Computed values

crystal, space group, system, method, calculated band gap [eV], experiment
Ga4PAs3, P-4m2, lattice fixed to that of Al4PAs3, revM06, 2.97, "Ga4PAs3 (alloy, F-43m): band gap = 1.72 eV (film, photoluminescence)"
Na2CdSnS4, I-4, -, DD-r²SCANH, 3.90, -
cadmium silicon diphosphide, I-42d, "ε_biax = -1.5% in the (001) plane, all other strains zero", LAK, 1.97, "unstrained CdSiP2 (chalcopyrite, I-42d): band gap = 2.21 eV"
Lu3ScHf2C4, C2, -, r²SCAN, 0.00, -
carbon, Fd-3m, -, DD-r²SCANH, 5.53, "band gap = 5.5 eV (diamond, 298 K)"
In2Ga2AsSbP2, Pm, -, HSE, 0.66, -
ZrRuCuZn, Pmmm, -, r²SCAN, 0.00, -
Ga4N3As, P3m1, under biaxial strain of +3% in the (10-10) plane, HSE12, 0.00, -
RuIn3, P42/mnm, -, GGA-PBEsol, 0.18, -
TiZrS3Se, Cm, -, HSE03, 0.79, -
MgAg2Zn, P4/mmm, -, HISS+SOC, 0.00, -
Cd6TeSe5, P31m, -, HSE, 1.50, -
AgBC4N4, P-43m, "+2.25% uniaxial strain along [111], other dimensions held", HSE, 6.04, -
Li5PS, P4/mmm, -, r²SCAN+D3(BJ)-ATM, 1.88, -
BaAuGe, P63/mmc, -, OFR2, 0.00, -
B1 zirconium(III) nitride, -, "ε_[001] = +1.2%, uniaxial", HSEsol, 0.00, "unstrained ZrN (Fm-3m): band gap = 0 eV (a metal, no gap)"
AlSiP, R3m, -, mBJ, 1.87, -
CaCo2SiSb, I4mm, under biaxial strain of +1.2% in the (001) plane, rMS-RPBEl, 0.00, -
Hf3VAl2C2, P3m1, -, TPSS, 0.00, -
Cd2SeTe, I-42d, -, RS-DDH, 1.41, -
Ta2Au, Fmmm, -, GGA-PBEsol, 0.00, -
InGa2Te2Se, Cm, under biaxial strain of +1.5% in the (001) plane, DFT-LDA, 0.69, -
Li3HF2, P-3m1, -, HSE, 6.42, -
AlVO4, Cmcm, -, r²SCAN, 3.48, -